Benchmark for barite-type SrSO4

Poisson's ratio
- calculated, r2SCAN+rVV10: 0.343
- calculated, r2SCAN+D3: 0.361
- calculated, SCAN: 0.328
- lab: 0.38 (celestite, isotropic polycrystalline average)

Bulk modulus
- calculated, r2SCAN+D3: 70.6 GPa
- calculated, r2SCAN+rVV10: 72 GPa
- calculated, SCAN: 74.5 GPa
- lab: 63 GPa (100 K)
- lab: 61 GPa (synchrotron powder XRD in a diamond anvil cell)

Shear modulus
- calculated, r2SCAN+rVV10: 25 GPa
- calculated, SCAN: 29 GPa
- calculated, r2SCAN+D3: 21.6 GPa
- lab: 21.4 GPa (celestite, isotropic polycrystal average)
- lab: 21.5 GPa (celestite, single crystal, 298 K, isotropic aggregate value)